r-BN, [11-20] axis strained by +2%, remaining dimensions unchanged / DD-RSH-CAM / calculated E_g (direct) 7.202 eV; vs lab value: BN (hexagonal (h-BN), P63/mmc): smallest direct gap 6.45 eV (film, doped, 300 K, photocurrent excitation spectroscopy)
AtBiS (P2_1/m), [100] axis strained uniaxially by +1.5% / HSE06+D3(BJ) / calculated E_g (direct) 1.926 eV
GaS (R-3m), +1.5% shear strain between [11-20] and [0001] / HSE06+D3 / calculated E_g (direct) 2.682 eV / E_strained − E_unstrained 0.104 meV per atom / shear stress 0.088 GPa; vs lab value: GaS (3-layer polytype, R-3m): band gap 2.55 eV (film, room-temperature photoluminescence)
Al2S3 (I4_1md), at the lattice parameters of Ga2S3 / DD-r2SCANH / calculated E_g (direct) 5.303 eV; vs lab value: unstrained Al2S3 (P61): band gap 4.1 eV
ordered AgInSe0.5S1.5 (C2), (001) biaxial strain, ε_∥ = +1.5%, ε_⊥ = 0 / GGA-PBEsol (remark: doubtful: the gap is so narrow that the bands may be crossed or inverted) / calculated E_g (direct) 0.126 eV
Mg3Zn3SnO8 (C2/m), on the lattice of Mg3Zn3GeO8 / DD-RSH-CAM / calculated E_g (direct) 5.756 eV
As2Ba3Br3PSr3 (Cm), (010) biaxial strain, ε_∥ = +3.6%, ε_⊥ = 0 / GGA-PBEsol / calculated E_g (direct) 1.336 eV
F4MgRbTl (I4mm), at the lattice parameters of KMgTlF4 / HSE / calculated E_g (direct) 5.258 eV